1. SiP (R3m): HSE06+D3(BJ) calculated bandgap energy 0.81 eV [experimental value: SiP (Cmc21): band gap 1.71 eV]
2. CuIn2 (P4/nmm), on the lattice of AuIn2: r2SCAN ρλ along the c-axis 10.37 10⁻¹⁶ Ω m²
3. Fe₃Ni₂ (C2/m): optB86b-vdW (remark: doubtful: it includes the strain energy of another functional's geometry) E_form 0.03 eV per atom
4. Ca₆S₅Se (C2/m), -2% [100] uniaxial strain: HISS calculated bandgap energy 3.68 eV
5. LuAuSTe (R3̄m): rVV10 E_form -1.00 eV per atom
6. w-InN: PET-OMat-S (machine-learned potential) cell volume per atom 16.1 Å³/atom [experimental value: volume 15.39 Å³/atom (diffraction)]
7. GeS₂ (P4₂/nmc): HSE06+D3(BJ) calculated bandgap energy 2.37 eV [experimental value: GeS2 (amorphous): optical gap 3.15 eV]
8. Ti3C2N (P-3m1): r2SCAN single-crystal elastic constant C33 561.8 GPa, single-crystal elastic constant C44 210.2 GPa, Poisson's ratio (Hill) 0.194, polycrystalline longitudinal sound velocity 10.47 km s⁻¹, transverse elastic wave velocity in the polycrystal 6.451 km s⁻¹, Debye temperature from elastic constants 986.5 K
9. GaSnSe3 (P-31m), +1.5% biaxial strain in the (0001) plane: rVV10 softest optical mode frequency at q = 0 (negative if unstable) 29.49 cm^-1
10. MgCu₂Al (C2/m): PET-OMAD-S (machine-learned potential) maximum phonon frequency at Γ (simulation cell) 317.8 cm^-1
11. Mg₂ScPd₃ (P4/mmm), -1.5% [110] uniaxial strain: rev-vdW-DF2 (remark: doubtful) energy difference ΔE with respect to the unstrained lattice 1.703 meV/atom
12. BaNi₂Ge₂O₇ (I4/mmm): AM05 (remark: not the ground state) magnetic moment 0.31 μB/atom
13. BaAl₂ (Fd3̄m): PET-OMAD-S (machine-learned potential) cell volume per atom 24.8 Å³/atom
14. BeGeSb2 (I-42d): PBEsol (remark: without LO-TO splitting) highest-frequency Γ mode without LO–TO splitting 504 cm^-1
15. ScYO₄ (Cm): BLYP (remark: doubtful) hole effective mass (harmonic mean over directions) 2.166 m₀
16. HfTa₂W₃ (Amm2): PET-MAD-S 1.6 (machine-learned potential) softest optical mode frequency at q = 0 (negative if unstable) 84.05 cm^-1